First-principles data

With PBEsol, we obtain for MnFeCoGa (F-43m) a net magnetic moment of 0.8 μB/atom. When it is measured, the saturation moment per atom is 0.8 μB (5 K, SQUID magnetometry).
Calculations on Cr1 N2 Nb1 (R-3m) with HSE06 yield a net magnetic moment of 0.5 μB/atom.